crystal & space group & functional & result & observed \\
\hline
CaFe2O4 & Pnma & r2SCAN+U & band gap pressure coefficient -8.4 meV/GPa; computed band gap volume deformation potential 1.49 eV; computed direct-gap volume deformation potential aV 1.42 eV; logarithmic derivative of the magnetic moment with respect to volume 0.08; B 179 GPa & bulk modulus 181 GPa (synchrotron powder diffraction in a diamond anvil cell) \\
In3IrPd2Y3 & No. 189 & r²SCAN & interband ε2 at 3 eV 11; interband ε2 at 5 eV 7.8 & - \\